L12 ScPt3 (space group Pm-3m); PBEsol; formation energy: -1.08 eV/atom; vs experiment: formation enthalpy -380 kJ/mol
rhombohedral BiBPAs (space group R3m); PBE (remark: doubtful: it includes the strain energy of another functional's geometry); formation energy: 0.32 eV/atom
PbSi5Ge6 (space group P3m1); MACE-MPA-0 (machine-learned potential); formation energy: 0.10 eV/atom
cubic Si4GeC3 (space group P-43m); PET-OMat-S (machine-learned potential); formation energy: 0.19 eV/atom